Simulation summary

When monoclinic HfMoO$_{5}$ in C2/m (-2.4% uniaxial strain along [100]) is calculated with PBE, the V/N is 14.6 Å³/atom. When LaRu2BiO6 in R32 is calculated with PET-OMat-S (machine-learned potential), the lowest optical phonon frequency at Γ (imaginary shown as negative) is -148.1 cm^-1. We ran SevenNet-l3i5 (machine-learned potential) on tetragonal MoNbCN in P4/mmm and found that its V/N is 10.8 Å³/atom. When gamma-GaSe is calculated with r2SCAN+D4, the V/N is 24.6 Å³/atom. Experimentally, GaSe (P63/mmc) has a volume of 24.13 Å³/atom (diffraction).